First-principles data

Cs$_2$PtH$_3$F$_3$ [Fmm2] / PET-MAD-S 1.6 (machine-learned potential) (remark: without LO-TO splitting) / highest Γ-point phonon frequency: 2390 cm^-1
2H-gallium arsenide / PBEsol+D3(BJ) (remark: without LO-TO splitting) / highest Γ-point phonon frequency: 275 cm^-1 [measured: GaAs (P63mc): highest zone-centre phonon = 267 cm⁻¹ (nanostructure, Raman scattering at room temperature)]
Sr2HfTiO6 [P4/mmm] / PBE / lattice constant a: 4.059 angstrom / lattice parameter c: 8.049 angstrom / density: 6.230 g/cm^3 / mean NN distance: 2.153 angstrom / minimum first-shell distance around Ti: 1.934 angstrom / maximum first-shell Ti–neighbour separation r$_{max}$: 2.030 angstrom
SrMgS$_2$ [R$\bar{3}$m], uniaxial [11$\bar{2}$0] strain of +2% / PBEsol / total energy per atom referenced to zero strain: 2.178 meV/atom / uniaxial stress (tension positive): 1.583 GPa
Cs$_2$HfS$_3$ [P2$_1$/m], uniaxial [001] strain of -2.25% / GLLB-SC / electron effective mass: 0.82 m0
Cs$_2$Sn$_4$Cl$_5$Br$_5$ [Cm] / PBE (remark: doubtful) / m$_h$* (harmonic average over directions): 3.863 m0
MgCdTi$_4$O$_8$ [F$\bar{4}$3m], lattice fixed to that of MgNiTi$_4$O$_8$ / PBEsol / electronic density of states near the Fermi level (within about 0.4 eV): 0.508 states/eV per atom / spin polarization near the Fermi level: -1.47 % / maximum local spin moment: 0.257 Bohr magnetons
SbAlSe$_2$Te [R3m] / LDA / ΔE$_f$: -0.4 eV per atom